First-principles data

Calculations on In₃Al₃P₅Bi (space group Cm) with DFT (r2SCAN) yield a unit cell dimension a of 15.25 Å, a b lattice parameter of 4.106 Å, a length of lattice vector c of 9.835 Å, a ρ of 4.415 g/cm3, a mean NN distance of 2.450 Å and a conventional unit cell angle β of 105.5 deg.
Calculations on Hf2ZrRh (space group P4/mmm) with DFT (r2SCAN) yield a unit cell dimension a of 3.276 Å, a length of lattice vector c of 7.360 Å, a ρ of 11.58 g/cm3 and a mean NN distance of 2.890 Å.
Calculations on BeZnSe₂ (space group P3m1) (-1.5% uniaxial strain along [0001]) with DFT (r2SCAN) yield a unit cell dimension a of 3.833 Å, a length of lattice vector c of 6.229 Å, a ρ of 4.869 g/cm3, a mean NN distance of 2.285 Å, a minimum first-shell distance around Se of 2.214 Å and a longest Se bond length in the first coordination shell of 2.418 Å.
With hybrid DFT (HSE06), we obtain for Pb₄Se₂STe (space group Cm) a unit cell dimension a of 14.56 Å, a b lattice parameter of 4.386 Å, a length of lattice vector c of 7.593 Å, a ρ of 7.969 g/cm3, a mean NN distance of 3.048 Å and a conventional unit cell angle β of 99.94 deg.
With DFT (r2SCAN), we obtain for NbWTi₂Si₄ (space group Pmm2) a unit cell dimension a of 3.009 Å, a b lattice parameter of 8.053 Å, a length of lattice vector c of 4.992 Å, a ρ of 6.656 g/cm3 and a mean NN distance of 2.613 Å.
When Y3GaO6 (Cmc21) is measured, a = 8.843, b = 11.098, c = 5.398 Å (powder, 295 K, X-ray diffraction, on the paper's own axes). With DFT (r2SCAN), we obtain for Y₃GaO₆ (space group Cmc2₁) (at 12 GPa) a unit cell dimension a of 8.630 Å, a b lattice parameter of 10.81 Å, a length of lattice vector c of 5.305 Å, a ρ of 5.804 g/cm3 and a mean NN distance of 1.997 Å.
Calculations on ZrSe2I2 (space group C2/m) (+1% biaxial strain in the (001) plane) with r2SCAN+D3(BJ) yield a unit cell dimension a of 7.370 Å, a b lattice parameter of 12.91 Å, a length of lattice vector c of 7.476 Å, a ρ of 5.027 g/cm3, a mean NN distance of 2.664 Å and a minimum first-shell distance around Zr of 2.741 Å.
In experiments on unstrained NiFe (tetrataenite, P4/mmm), the density is 8.275 g/cm³ (calculated from cell). In experiments on unstrained NiFe (tetrataenite, tetraauricupride type, P4/mmm), a = 2.533, c = 3.582 Å (primitive tetragonal cell, Z=1). With DFT (r2SCAN), we obtain for L10 NiFe (space group P4/mmm) (+1% biaxial strain in the (110) plane) a unit cell dimension a of 2.510 Å, a length of lattice vector c of 3.562 Å, a ρ of 8.474 g/cm3, a mean NN distance of 2.499 Å, a minimum first-shell distance around Ni of 2.499 Å and a longest Ni bond length in the first coordination shell of 2.530 Å.
With hybrid DFT (HSE06), we obtain for Na₂LiRhH₆ (space group P-3m1) (-0.8% biaxial strain in the (0001) plane) a unit cell dimension a of 5.163 Å, a length of lattice vector c of 4.958 Å, a ρ of 2.349 g/cm3, a mean NN distance of 1.835 Å, a minimum first-shell distance around Na of 2.381 Å and a longest Na bond length in the first coordination shell of 2.600 Å.
Calculations on In₃Se₂ (space group C2/m) with DFT (r2SCAN) yield a unit cell dimension a of 7.089 Å, a b lattice parameter of 4.111 Å, a length of lattice vector c of 9.565 Å, a ρ of 6.173 g/cm3, a mean NN distance of 2.880 Å and a mean nearest-neighbour (NN) distance of selenium for a coordination number of 6 of 2.972 Å.
Calculations on LiBS₂ (space group I-42d) with hybrid DFT (HSE06) yield a unit cell dimension a of 5.337 Å, a length of lattice vector c of 8.216 Å, a ρ of 2.324 g/cm3, a mean NN distance of 2.051 Å and a mean nearest-neighbour (NN) distance of lithium for a coordination number of 4 of 2.407 Å.
With r2SCAN+D3(BJ), we obtain for In2Ga2STe3 (space group P3m1) (-1.5% biaxial strain in the (0001) plane) a unit cell dimension a of 4.023 Å, a length of lattice vector c of 17.16 Å, a ρ of 5.410 g/cm3, a mean NN distance of 2.604 Å, a minimum first-shell distance around Ga of 2.423 Å and a longest Ga bond length in the first coordination shell of 2.652 Å.
In the lab, unstrained CuAlO2 (delafossite, 2H, P63/mmc) shows a = 2.863, c = 11.314 Å. In the lab, unstrained CuAlO2 (rhombohedral, R-3m) shows a density of 5.104 g/cm³ (X-ray). Calculations on 2H delafossite CuAlO₂ (-3.6% biaxial strain in the (11-20) plane) with DFT (r2SCAN) yield a unit cell dimension a of 2.786 Å, a length of lattice vector c of 10.89 Å, a ρ of 5.405 g/cm3, a mean NN distance of 1.808 Å, a minimum first-shell distance around O of 1.797 Å and a longest O bond length in the first coordination shell of 1.895 Å.
With DFT (r2SCAN), we obtain for SrAuSb (space group P-6m2) a unit cell dimension a of 4.708 Å, a length of lattice vector c of 13.29 Å, a ρ of 7.937 g/cm3, a mean NN distance of 2.971 Å, a minimum first-shell distance around Au of 2.718 Å and a longest Au bond length in the first coordination shell of 2.721 Å.
Calculations on ScNi (space group R-3m) with DFT (PBEsol) yield a unit cell dimension a of 4.418 Å, a length of lattice vector c of 5.409 Å, a ρ of 5.648 g/cm3, a mean NN distance of 2.704 Å and a mean nearest-neighbour (NN) distance of nickel for a coordination number of 8 of 2.705 Å.
Calculations on Hf₃BN₂ (space group Immm) (-1.5% biaxial strain in the (001) plane) with DFT (r2SCAN) yield a unit cell dimension a of 3.224 Å, a b lattice parameter of 4.537 Å, a length of lattice vector c of 9.902 Å, a ρ of 13.17 g/cm3, a mean NN distance of 2.269 Å and a minimum first-shell distance around B of 2.268 Å.
Measurements on LaFeO3 (orthorhombic perovskite, Pbnm, Pnma) at ambient pressure find a density of 6.705 g/cm³ (powder, XRD Rietveld refinement). Calculations on rhombohedral LaFeO₃ (at 5 GPa) with DFT (r2SCAN) yield a unit cell dimension a of 5.543 Å, a length of lattice vector c of 13.26 Å, a ρ of 6.855 g/cm3, a mean NN distance of 2.064 Å, a minimum first-shell distance around Fe of 1.979 Å and a longest Fe bond length in the first coordination shell of 1.979 Å.
Calculations on In3Ga2P2Sb3 (space group C2) (-0.8% biaxial strain in the (010) plane) with DFT (r2SCAN) yield a unit cell dimension a of 13.54 Å, a b lattice parameter of 6.179 Å, a length of lattice vector c of 9.531 Å, a ρ of 5.339 g/cm3, a mean NN distance of 2.509 Å and a minimum first-shell distance around Sb of 2.638 Å.
With DFT (r2SCAN), we obtain for MgIr₃ (space group Imm2) a unit cell dimension a of 2.748 Å, a b lattice parameter of 8.797 Å, a length of lattice vector c of 4.760 Å, a ρ of 17.34 g/cm3, a mean NN distance of 2.662 Å and a mean nearest-neighbour (NN) distance of magnesium for a coordination number of 12 of 2.737 Å.
With DFT (r2SCAN), we obtain for CaPtAs₂O₈ (space group C2/m) (+1% biaxial strain in the (001) plane) a unit cell dimension a of 8.086 Å, a b lattice parameter of 5.514 Å, a length of lattice vector c of 7.056 Å, a ρ of 5.417 g/cm3, a mean NN distance of 1.769 Å and a longest O bond length in the first coordination shell of 1.736 Å.
Measurements on unstrained LaNbO4 (monoclinic, C2/c) find a density of 5.906 g/cm³ (powder, X-ray density, XRD unit cell). With DFT (r2SCAN), we obtain for t-LaNbO₄ (+1.6% biaxial strain in the (001) plane) a unit cell dimension a of 5.493 Å, a length of lattice vector c of 11.47 Å, a ρ of 5.678 g/cm3, a mean NN distance of 1.977 Å, a minimum first-shell distance around Nb of 1.872 Å and a longest Nb bond length in the first coordination shell of 1.872 Å.
With DFT (r2SCAN), we obtain for WRhPtNi (space group I-4m2) a unit cell dimension a of 3.808 Å, a length of lattice vector c of 7.556 Å, a ρ of 16.38 g/cm3 and a mean NN distance of 2.682 Å.
Calculations on Ca4La4IrRu (space group I4/mmm) (+0.5% biaxial strain in the (001) plane) with DFT (r2SCAN) yield a unit cell dimension a of 7.902 Å, a length of lattice vector c of 11.79 Å, a ρ of 4.551 g/cm3, a mean NN distance of 3.037 Å, a minimum first-shell distance around Ru of 2.758 Å and a longest Ru bond length in the first coordination shell of 2.972 Å.
Calculations on OsTlOCl₄ (space group C2/m) (+1% biaxial strain in the (100) plane) with r2SCAN+rVV10 yield a unit cell dimension a of 11.77 Å, a b lattice parameter of 3.719 Å, a length of lattice vector c of 7.370 Å, a ρ of 6.029 g/cm3, a mean NN distance of 2.317 Å and a minimum first-shell distance around Os of 1.859 Å.
With r2SCAN+rVV10, we obtain for HfZrPtSe₆ (space group P3m1) (-1% biaxial strain in the (0001) plane) a unit cell dimension a of 3.708 Å, a length of lattice vector c of 18.00 Å, a ρ of 7.274 g/cm3, a mean NN distance of 2.615 Å, a minimum first-shell distance around Hf of 2.659 Å and a longest Hf bond length in the first coordination shell of 2.660 Å.
With DFT (r2SCAN), we obtain for TiTa₄ (space group R-3m) (-1.2% biaxial strain in the (0001) plane) a unit cell dimension a of 4.605 Å, a length of lattice vector c of 14.38 Å, a ρ of 14.55 g/cm3, a mean NN distance of 2.822 Å, a minimum first-shell distance around Ta of 2.820 Å and a longest Ta bond length in the first coordination shell of 2.917 Å.
With DFT (r2SCAN), we obtain for Ta₂NbW₅ (space group Pmm2) a unit cell dimension a of 5.129 Å, a b lattice parameter of 5.142 Å, a length of lattice vector c of 5.122 Å, a ρ of 16.89 g/cm3 and a mean NN distance of 2.628 Å.
Experiment gives Eu2O2Se (P-3m1) a = 3.902 Å (single crystal, 100 K, single-crystal X-ray diffraction). Calculations on Eu₂O₂Se (space group P-3m1) with DFT (PBEsol) yield a unit cell dimension a of 3.867 Å, a length of lattice vector c of 6.935 Å, a ρ of 7.673 g/cm3, a mean NN distance of 2.444 Å and a mean nearest-neighbour (NN) distance of selenium for a coordination number of 6 of 3.015 Å.
Calculations on PdPtAgGa (space group I4/mmm) (+1% biaxial strain in the (001) plane) with DFT (r2SCAN) yield a unit cell dimension a of 4.167 Å, a length of lattice vector c of 14.19 Å, a ρ of 12.92 g/cm3, a mean NN distance of 2.658 Å, a minimum first-shell distance around Pd of 2.618 Å and a longest Pd bond length in the first coordination shell of 3.101 Å.
Calculations on CsBiN (space group C2/m) (+1% biaxial strain in the (010) plane) with DFT (r2SCAN) yield a unit cell dimension a of 9.562 Å, a b lattice parameter of 5.447 Å, a length of lattice vector c of 9.245 Å, a ρ of 5.131 g/cm3, a mean NN distance of 2.544 Å and a minimum first-shell distance around Cs of 3.334 Å.
Calculations on Cu2SiO3 (space group Cmc21) (-1.6% biaxial strain in the (100) plane) with rVV10 yield a unit cell dimension a of 9.576 Å, a b lattice parameter of 6.297 Å, a length of lattice vector c of 5.235 Å, a ρ of 4.275 g/cm3, a mean NN distance of 1.720 Å and a minimum first-shell distance around Cu of 1.882 Å.
With DFT (r2SCAN), we obtain for YSc₂InN₄ (space group P4mm) a unit cell dimension a of 3.294 Å, a length of lattice vector c of 9.329 Å, a ρ of 5.735 g/cm3, a mean NN distance of 2.244 Å, a minimum first-shell distance around In of 2.290 Å and a longest In bond length in the first coordination shell of 2.571 Å.